First-principles data

With HSE06, we obtain for CaYZn$_2$Ge$_2$ (P$\bar{3}$m1) (remark: without LO-TO splitting) a top zone-centre optical mode of 250 cm^-1.
With PET-MAD-S 1.6 (machine-learned potential), we obtain for BaLaZn2Sb2 (P-3m1) an elastic constant C$_{44}$ of 32.92 GPa, a Poisson's ratio (Voigt–Reuss–Hill average) of 0.254, a speed of sound (longitudinal, polycrystalline) of 3.701 km/s, a transverse elastic wave velocity in the polycrystal of 2.125 km/s and a Debye temperature from elastic constants of 229.3 K.
With HSE06, we obtain for Al$_2$InGa$_2$As$_5$ (Cm) a calculated band gap E$_g$ of 1.5 eV.
Calculations on SnGe$_7$ (P$\bar{4}$m2) with LDA (remark: without LO-TO splitting) yield a top zone-centre optical mode of 279 cm^-1. Experimentally, Ge0.875Sn0.125 (alloy, diamond cubic, biaxially strained, Fd-3m) has a highest zone-centre phonon of 295 cm⁻¹ (film, 125 K, Raman spectroscopy).
Calculations on VBiO$_5$ (C2/c) with HISS yield a min. optical phonon freq. at Γ (imag. as negative) of 33.27 cm^-1.
With SevenNet-l3i5+D3(BJ) (machine-learned potential), we obtain for Bi$_4$As$_2$Se$_3$ (P$\bar{3}$m1) (uniaxial strain ε = -3% along [1$\bar{1}$00]) a volume per atom of 27 Å³ per atom.
With PBEsol, we obtain for PbZn$_3$S$_4$ (P$\bar{4}$3m) a harmonic mean of the directional hole effective masses of 0.817 m₀.
With HISS, we obtain for β-WB (Cmcm) (-2.4% uniaxial strain along [010]) a calculated band gap E$_g$ of 0.0 eV. Experiment gives unstrained WB (Cmcm) a band gap of 0 eV (a metal, no gap).
Calculations on Pb2CdSnTe4 (R-3m) with PBE0 yield a volume per atom of 32 Å³ per atom.
With HSE06, we obtain for Al$_5$As$_2$P$_3$ (R3m) (+1.5% biaxial (0001) strain at constant perpendicular cell length) a calculated lowest direct bandgap of 2.852 eV, a strain-induced change in total energy of 6.133 meV/atom and an avg. in-plane stress (+ = tension) of 2.958 GPa.
With MACE-MPA-0 (machine-learned potential), we obtain for MoGeAs (P4/nmm) an elastic constant C$_{44}$ of 85.96 GPa and a Poisson's ratio (Voigt–Reuss–Hill average) of 0.359.
With PBEsol, we obtain for CsRbLi$_2$HfSe$_4$ (P2) a min. optical phonon freq. at Γ (imag. as negative) of 23.93 cm^-1.
Calculations on Ag5Sn (P-62m) with r²SCAN yield a volume per atom of 18 Å³ per atom.
With PBEsol, we obtain for Ba$_2$AuCu (Amm2) a formation enthalpy of -0.3 eV per atom.
With PET-OMAD-S (machine-learned potential), we obtain for Si$_6$CSn$_5$ (C2) a Debye temperature from elastic constants of 321.6 K.
With HSE06, we obtain for InAlWO6 (P-31c) (biaxially strained by +1% in the (0001) plane) a calculated band gap E$_g$ of 4.0 eV.
Calculations on VO$_2$ (Fm$\bar{3}$m) (keeping the CrO$_2$ lattice) with PET-OMat-S (machine-learned potential) yield a min. optical phonon freq. at Γ (imag. as negative) of 363.7 cm^-1.
With HSE06, we obtain for K$_3$RbSr$_4$Bi$_4$ (I4mm) a volume per atom of 47 Å³ per atom.
Calculations on CsKRb$_2$Mg$_4$Bi$_4$ (I4mm) with r²SCAN yield a harmonic mean of the directional hole effective masses of 0.458 m₀.
Calculations on Y$_3$CuZrS$_7$ (P6$_3$mc) with PET-MAD-S 1.6 (machine-learned potential) yield a volume per atom of 21 Å³ per atom.
Calculations on alpha-Ta$_2$C (shear strain of +3.6% between the [11$\bar{2}$0] and [1$\bar{1}$00] directions) with HSE06 yield a min. optical phonon freq. at Γ (imag. as negative) of 121.4 cm^-1.
With PET-OMAD-S (machine-learned potential), we obtain for Li2RbAsBr6 (R-3) a min. optical phonon freq. at Γ (imag. as negative) of 40.10 cm^-1.
With r²SCAN, we obtain for Sb2SO6 (C2/c) (-2.25% biaxial strain in the (010) plane) (remark: doubtful: two programs disagree under PBEsol) a b lattice parameter of 4.835 Å and a c of 8.663 Å.
Calculations on VHf$_2$NbC$_4$ (Cmmm) with PET-MAD-S 1.6 (machine-learned potential) yield a volume per atom of 11 Å³ per atom.
With HSE06, we obtain for Mg$_6$SO$_3$Se$_2$ (P1) a calculated lowest direct bandgap of 2.848 eV.
With PET-OMAD-S (machine-learned potential), we obtain for KN$_3$ (R$\bar{3}$m) a min. optical phonon freq. at Γ (imag. as negative) of 123.8 cm^-1.
Calculations on AlBN2 (R3m) (at 10 GPa) with PBEsol yield a min. optical phonon freq. at Γ (imag. as negative) of 145.2 cm^-1, a κ$_l$,avg (300 K) of 77.52 W/m·K, a κ$_{lat}$ ⊥ c at 300 K of 90.10 W/m·K and a κ$_l$,avg (300 K, no isotope scattering) of 79.39 W/m·K.
Calculations on Zn$_4$S$_2$SeTe (P4mm) with SCAN yield a volume per atom of 20 Å³ per atom.
With PET-OMat-S (machine-learned potential), we obtain for ZnPd$_2$Al$_4$ (Cmmm) a formation enthalpy of -0.5 eV per atom.
With HSE06, we obtain for Mg$_3$Se$_2$Te (Imm2) an a-axis lattice constant of 4.331 Å, a b lattice parameter of 13.00 Å, a c of 6.106 Å, a crystallographic density D$_x$ of 3.464 g/cm³ and an avg. NN distance r$_{NN}$ of 2.612 Å.
Calculations on HgZnCdSe$_3$ (Cc) (uniaxial strain ε = +2% along [010]) with PBEsol yield a min. optical phonon freq. at Γ (imag. as negative) of 27.52 cm^-1.
With PBEsol, we obtain for Ca$_2$Ag$_8$ZnHg (P$\bar{6}$m2) (keeping the Sr$_2$Ag$_8$ZnHg lattice) an electronic density of states near the Fermi level (within about 0.4 eV) of 0.376 states/eV per atom.